First-principles data

We ran r2SCANh on Mg substituting for Zn in CdZnO2 (P3m1) (25% Mg) and found that its theoretical largest energy gap near the Fermi level is 1.414 eV and its theoretical HOMO-LUMO gap is 1.414 eV.
We ran optB88-vdW on a Se-for-Br substitution (Se_Br) in alpha-beryllium bromide (1 out of 20) and found that its theoretical largest energy gap near the Fermi level is 3.983 eV and its theoretical HOMO-LUMO gap is 0.868 eV.
When a neutral In-on-Al antisite (In_Al) (site 1 of 2) in aluminum indium gallium oxide (Al2InGaO6) (R3, No. 146) (supercell size: 40 atoms) is calculated with r2SCAN0, the theoretical largest energy gap near the Fermi level is 6.035 eV and the theoretical HOMO-LUMO gap is 6.035 eV.
When rosiaite-type calcium metaantimonate is calculated with HSE06+D4, the theoretical largest energy gap near the Fermi level is 4.782 eV and the theoretical HOMO-LUMO gap is 4.782 eV. In experiments on CaSb2O6 (P-31m), the band gap is 3.6 eV (layered structure).
When a C-for-N substitution (C_N) (site 6 of 6) in indium aluminum nitride (InAl5N6) (P3m1, No. 156) (1 out of 24) is calculated with r2SCAN+rVV10, the theoretical largest energy gap near the Fermi level is 1.270 eV and the theoretical HOMO-LUMO gap is 0.000 eV.
We ran HSE06 on a nanosheet of molybdenum disulfide and found that its theoretical largest energy gap near the Fermi level is 2.242 eV and its theoretical HOMO-LUMO gap is 2.242 eV.
When hexagonal barium titanate (P6_3/mmc, No. 194) is calculated with PBE, the theoretical largest energy gap near the Fermi level is 1.833 eV and the theoretical HOMO-LUMO gap is 1.833 eV. As measured, BaTiO3 (P4mm) has a band gap of 3.2 eV.
When a neutral vacant N site (Va_N) (next to 4 Ga) in ordered In0.2Ga0.8N (I-4, No. 82) (supercell size: 30 atoms) is calculated with PBEsol, the theoretical largest energy gap near the Fermi level is 1.803 eV and the theoretical HOMO-LUMO gap is 0.000 eV. Measurements on In0.2Ga0.8N (alloy, P63mc) find a band gap of 2.58 eV (film, 51 nm, band-edge photoluminescence peak).
When ordered Mg0.5Zn0.5O (R-3m, No. 166) is calculated with PBEsol, the theoretical largest energy gap near the Fermi level is 2.578 eV and the theoretical HOMO-LUMO gap is 2.578 eV. In experiments on Mg0.5Zn0.5O (alloy), the band gap is 4.5 eV (film, metastable solid solution).
We ran HSEsol on a P-for-Se substitution (P_Se) in ordered AlSe0.5S0.5 (P-6m2, No. 187) (12.5% P doping) and found that its theoretical largest energy gap near the Fermi level is 0.885 eV, its theoretical HOMO-LUMO gap is 0.128 eV and its maximum site-projected spin moment is 0.217 μB.
We ran PBE on ordered Mg0.8Zn0.2O (C2/m, No. 12) and found that its theoretical largest energy gap near the Fermi level is 3.405 eV and its theoretical HOMO-LUMO gap is 3.405 eV.
We ran r²SCAN on a neutral vacant W site (Va_W) in a sheet of WSeTe (supercell size: 36 atoms) (remark: doubtful: the moment doesn't fit the electron count, so bands are partly filled on this k-mesh) and found that its theoretical largest energy gap near the Fermi level is 0.284 eV and its theoretical HOMO-LUMO gap is 0.000 eV.
We ran revPBE on MgCd4ZnS6 (P3m1) and found that its theoretical largest energy gap near the Fermi level is 1.694 eV and its theoretical HOMO-LUMO gap is 1.694 eV.
We ran r²SCAN on a Zn-for-Ga substitution (Zn_Ga) in scandium gallium aluminum nitride (ScGaAl2N4) (Pm, No. 6) (1 out of 4) and found that its theoretical largest energy gap near the Fermi level is 3.342 eV and its theoretical HOMO-LUMO gap is 0.102 eV.
When a neutral vacant N site (Va_N) (next to 2 In and 4 Sc) in ordered Sc0.8In0.2N (C2/m, No. 12) (supercell size: 30 atoms) is calculated with PBE, the theoretical largest energy gap near the Fermi level is 0.475 eV and the theoretical HOMO-LUMO gap is 0.000 eV.
When I substituting for Br in PbFBr (P4/nmm) (1 in 8) is calculated with PBEsol, the theoretical largest energy gap near the Fermi level is 2.282 eV and the theoretical HOMO-LUMO gap is 2.282 eV.
We ran HSE06@PBE on cadmium mercury zinc sulfide (Cd2HgZnS4) (P3m1, No. 156) and found that its theoretical largest energy gap near the Fermi level is 1.549 eV and its theoretical HOMO-LUMO gap is 1.549 eV.
We ran LDA on ordered Sn0.5Ge0.5Se (Pmc2_1, No. 26) ((001) biaxial strain ε_∥ = -0.5%, ordered-cell indexing) and found that its theoretical largest energy gap near the Fermi level is 0.503 eV and its theoretical HOMO-LUMO gap is 0.503 eV.
We ran PBE0@PBE on ordered Ga0.2Al0.8P (Imm2, No. 44) and found that its theoretical largest energy gap near the Fermi level is 2.926 eV and its theoretical HOMO-LUMO gap is 2.926 eV.
We ran HSE06 on a Zn-for-In substitution (Zn_In) (site 2 of 3) in ordered In0.5Al0.5N (P3m1, No. 156) (11.1% Zn doping) and found that its theoretical largest energy gap near the Fermi level is 1.447 eV and its theoretical HOMO-LUMO gap is 0.000 eV. Experimentally, In0.5Al0.5N (alloy, wurtzite, P63mc) has an optical gap of 2.56 eV (film, sputtered on sapphire, degenerate n-type 10^20-10^21 cm-3, Burstein-Moss shifted).
When Ge3Si (P-1) is calculated with PBEsol, the theoretical largest energy gap near the Fermi level is 0.212 eV and the theoretical HOMO-LUMO gap is 0.212 eV.
We ran PBE on strontium lanthanum ruthenium oxide (Sr2LaRuO6) (R-3, No. 148) (remark: not the ground state) and found that its theoretical largest energy gap near the Fermi level is 0.296 eV and its theoretical HOMO-LUMO gap is 0.296 eV.
When a neutral Cs interstitial (Cs_i) in cesium cobalt nickel chloride (Cs2CoNiCl6) (P-3m1, No. 164) (supercell size: 30 atoms) is calculated with PBEsol (remark: doubtful), the theoretical largest energy gap near the Fermi level is 0.229 eV.
We ran PBEsol on C substituting for N in willemite-II Si3N4 (I-43d) (1 in 16) and found that its theoretical largest energy gap near the Fermi level is 2.392 eV and its theoretical HOMO-LUMO gap is 0.730 eV. As measured, undoped Si3N4 (c (cubic), Fd-3m) has a band gap of 4.8 eV.
We ran PBEsol on germanium dioxide (I4_1/amd, No. 141) and found that its theoretical largest energy gap near the Fermi level is 2.360 eV and its theoretical HOMO-LUMO gap is 2.360 eV. When GeO2 (rutile, P42/mnm) is measured, the band gap is 4.68 eV.
When Sr substituting for K in KLiTaNbO6 (R3) (1 in 4) is calculated with PBEsol, the theoretical largest energy gap near the Fermi level is 2.347 eV and the theoretical HOMO-LUMO gap is 0.000 eV.
When Te substituting for Cl in InCl (Cmcm) (1 in 12) is calculated with optB88-vdW, the theoretical largest energy gap near the Fermi level is 0.833 eV and the theoretical HOMO-LUMO gap is 0.000 eV.
When a neutral vacant O site (Va_O) (4-fold site) in tetragonal double perovskite Sr2GaSbO6 (supercell size: 40 atoms) is calculated with PBEsol+D3(BJ), the theoretical largest energy gap near the Fermi level is 1.454 eV and the theoretical HOMO-LUMO gap is 1.454 eV. Experiment gives undoped Sr2GaSbO6 (B-site ordered tetragonal double perovskite, I4/m) a band gap of 3.83 eV (powder, 300 K, diffuse reflectance).
When a neutral Se vacancy in a sheet of Ga2SeS (36-atom cell) is calculated with PBE, the theoretical largest energy gap near the Fermi level is 0.974 eV and the theoretical HOMO-LUMO gap is 0.974 eV.
When sodium lithium manganese chloride (Na4Li2MnCl8) (I4/mmm, No. 139) is calculated with r2SCANh, the theoretical largest energy gap near the Fermi level is 5.196 eV, the theoretical HOMO-LUMO gap is 5.196 eV and the maximum site-projected spin moment is 4.501 μB.
When a neutral vacant Rb site (Va_Rb) in RbMgBO3 (P6_3/mmc, No. 194) (supercell size: 36 atoms) is calculated with LDA (remark: doubtful: the moment doesn't fit the electron count, so bands are partly filled on this k-mesh), the theoretical largest energy gap near the Fermi level is 3.831 eV and the theoretical HOMO-LUMO gap is 0.000 eV.
When a neutral Te-on-Se antisite (Te_Se) (next to 3 Mo) in WMoSe2Te2 (P3m1, No. 156) (supercell size: 24 atoms) is calculated with rev-vdW-DF2, the theoretical largest energy gap near the Fermi level is 0.559 eV and the theoretical HOMO-LUMO gap is 0.559 eV.